Cs2RbH3 (P-3m1); PBEsol; bulk modulus B 15 GPa
rhombohedral YFe3RhAs12 (#148); r2SCAN; bulk modulus B 130 GPa
rhombohedral YMg9 (#166); r2SCAN; bulk modulus B 37 GPa
cubic Nb2O3F3 (#199); r2SCAN+rVV10; bulk modulus B 81 GPa
cubic perovskite lanthanum gallate; r2SCAN; bulk modulus B 200 GPa; vs experiment: LaGaO3 (Pnma): bulk modulus = 172 GPa (isothermal equation of state from diffraction to 2.2 GPa)
monoclinic InV3O9 (#11); r2SCAN+U; bulk modulus B 100 GPa
rhombohedral Ir4Ge3Sb6Te3 (#148); r2SCAN; bulk modulus B 103 GPa
rhombohedral UTe7O24 (#148); r2SCAN; bulk modulus B 96 GPa
orthorhombic RbKSi6As6 (#26); r2SCAN+rVV10; bulk modulus B 32 GPa
rhombohedral ZnAl5Si (#160); r2SCAN; bulk modulus B 91 GPa
CsPO3 (P-421c); r2SCAN; bulk modulus B 23 GPa
Ag3Cd3Ga11Te20 (P1); r2SCAN+rVV10; bulk modulus B 34 GPa
Y8P6N (Fm-3m); r2SCAN; bulk modulus B 88 GPa
Co3IrO6 (R3); r2SCAN; bulk modulus B 273 GPa
cubic BaScInWO6 (#216); r2SCAN; bulk modulus B 160 GPa
triclinic NiWB2O7 (#1); r2SCAN+U; bulk modulus B 219 GPa
hexagonal TiRe4N3 (#194); r2SCAN; bulk modulus B 387 GPa
rhombohedral Sc2CO (#166); r2SCAN; bulk modulus B 174 GPa
hexagonal RaNbO3 (#194); r2SCAN; bulk modulus B 151 GPa
CuSn2SbTe4 (R3m); r2SCAN; bulk modulus B 48 GPa
Y3Re7In2 (R-3m); r2SCAN; bulk modulus B 194 GPa
orthorhombic CaC (calcium monocarbide) (#71); r2SCAN; bulk modulus B 66 GPa
orthorhombic NaNbSiO5 (#33); r2SCAN; bulk modulus B 50 GPa
trigonal MgZrTe2IBr (#156); r2SCAN+rVV10; bulk modulus B 23 GPa
orthorhombic Ni2MnO4 (#65); r2SCAN+U; bulk modulus B 155 GPa
cubic AlAs7 (#198); r2SCAN+rVV10; bulk modulus B 19 GPa
monoclinic Li2HfWN4 (#7); r2SCAN; bulk modulus B 102 GPa
orthorhombic Fe3Co9Si4 (#65); r2SCAN; bulk modulus B 237 GPa
Co3Mn10N13 (R3m); r2SCAN; bulk modulus B 203 GPa
tetragonal Sc3Rh4Al (#123); PBEsol; bulk modulus B 167 GPa
orthorhombic La2ZrS5 (#62); r2SCAN+rVV10; bulk modulus B 85 GPa
Fe4RuSi5 (P4/mmm); r2SCAN; bulk modulus B 269 GPa